{"formula": "CoCuAl3", "sg": "P3m1", "xc": "GGA-PBE", "remark": "doubtful: it includes the strain energy of another functional's geometry", "enthalpy of formation [eV atom⁻¹]": -0.39}
{"formula": "hcp Y", "sg": "P63/mmc", "case": "at 4 GPa", "xc": "MEAM (force field)", "cell volume per atom [A^3/atom]": 30.7, "measured": "Y (P63/mmc) at ambient pressure: volume = 33.18 Å³/atom (diffraction)"}
{"formula": "rock salt lanthanum monotelluride", "sg": "Fm-3m", "xc": "PBE+D3(BJ)", "average DOS within approximately ±0.2 eV of the Fermi level [states/eV per atom]": 0.581, "Fermi velocity averaged over the Fermi surface [10⁵ m/s]": 8.153}
{"formula": "ordered Si0.5Ge0.25Sn0.25", "sg": "Pmm2", "xc": "GGA-PBEsol", "Debye temperature Θ_D from the average sound velocity [K]": 368.0}
{"formula": "beta-silicon carbide", "case": "uniaxially strained by -1% along [110]", "xc": "PBE+D3(BJ)", "computed energy band gap [eV]": 1.30, "measured": "unstrained SiC (cubic, F-43m): band gap = 2.39 eV (300 K)"}
{"formula": "cobalt monoboride", "sg": "Pm-3m", "xc": "GGA-PBEsol", "cell volume per atom [A^3/atom]": 7.4, "measured": "CoB (Pnma): volume = 7.86 Å³/atom (diffraction)"}
{"formula": "ordered Ga0.25Al0.75N", "sg": "I-42m", "xc": "PBE+D3", "remark": "doubtful", "hole conductivity effective mass (directional harmonic mean) [mₑ]": 0.620}
{"formula": "zinc blende magnesium telluride", "xc": "r²SCAN", "cell volume per atom [A^3/atom]": 33.7, "measured": "MgTe (P63mc): volume = 32.42 Å³/atom (diffraction)"}
{"formula": "Ag3Sn intermetallic", "sg": "Pm-3m", "xc": "GGA-PBEsol", "cell volume per atom [A^3/atom]": 18.2, "measured": "Ag3Sn (Pmmn): volume = 18.49 Å³/atom (diffraction)"}
{"formula": "ordered Ge0.5Si0.5O2", "sg": "I-4", "xc": "MACE-MPA-0 (machine-learned potential)", "cell volume per atom [A^3/atom]": 16.3}
{"formula": "AgCuAl intermetallic", "sg": "F-43m", "xc": "r²SCAN", "enthalpy of formation [eV atom⁻¹]": 0.13}
{"formula": "calcium copper silicide (CaCu2Si2)", "sg": "I4/mmm", "xc": "GGA-PBEsol", "elastic tensor component C33 [GPa]": 186.9, "elastic tensor component C44 [GPa]": 64.89, "isotropic Poisson ratio (VRH)": 0.257, "longitudinal wave speed c_L in a polycrystal [km s⁻¹]": 6.208, "transverse sound velocity v_t of the polycrystalline aggregate [km s⁻¹]": 3.548, "Debye temperature Θ_D from the average sound velocity [K]": 467.8}
{"formula": "Ta2Re3 intermetallic", "sg": "R-3m", "xc": "GGA-PBEsol", "K_0 [GPa]": 315}
{"formula": "Li2PdO2", "sg": "Immm", "case": "-1.5% uniaxial strain along [010]", "xc": "LAK", "remark": "doubtful", "hole conductivity effective mass (directional harmonic mean) [mₑ]": 1.588}
{"formula": "2H delafossite silver aluminate", "xc": "PET-OMAD-S (machine-learned potential)", "K_0 [GPa]": 165}
{"formula": "lithium nitrate", "sg": "R-3c", "xc": "LDA", "hole conductivity effective mass (directional harmonic mean) [mₑ]": 3.126}